Simulation summary

tetragonal Mn2B [I4/mcm] / r2SCAN / net magnetization: 0.0 μB/atom
perovskite KCuF3 [I4/mcm] / revPBE+D3 (remark: in its own antiferromagnetic order) / net magnetization: 0.0 μB/atom
NiAs-type nickel(II) sulfide / r²SCANh (remark: in its own antiferromagnetic order) / net magnetization: 0.0 μB/atom
dolerophanite (copper oxysulfate) / revTPSS (remark: in its own antiferromagnetic order) / net magnetization: 0.0 μB/atom [experiment: CuS0.5O2.5 (alloy, C2/m): saturation moment per atom 0.0575 μB (along b, 1.5 K, neutron diffraction)]
CdI2-type cobalt bromide / optB86b-vdW (remark: in its own antiferromagnetic order) / net magnetization: 0.0 μB/atom
cubic cobalt diselenide [Pa3̄, No. 205] / optB86b-vdW / net magnetization: 0.0 μB/atom
manganese orthosilicate olivine / vdW-DF3-opt2 (remark: in its own antiferromagnetic order) / net magnetization: 0.0 μB/atom
gadolinium nitride [Fm3̄m, No. 225] / revPBE+D3 / net magnetization: 3.5 μB/atom [experiment: saturation moment per atom 3.3 μB (0 K)]
Al₄W [Cm, No. 8] / vdW-DF3-opt2 / net magnetization: 0.0 μB/atom
β-sodium ferrite / revPBE (remark: in its own antiferromagnetic order) / net magnetization: 0.0 μB/atom [experiment: NaFeO2 (R-3m): saturation moment per atom 1.25 μB (in a saturating field, pulsed-field magnetization to 25 T)]
Sc5Pb3 [P63/mcm] / optB86b-vdW / net magnetization: 0.0 μB/atom
tetragonal pentamolybdenum trisilicide / vdW-DF-cx / net magnetization: 0.0 μB/atom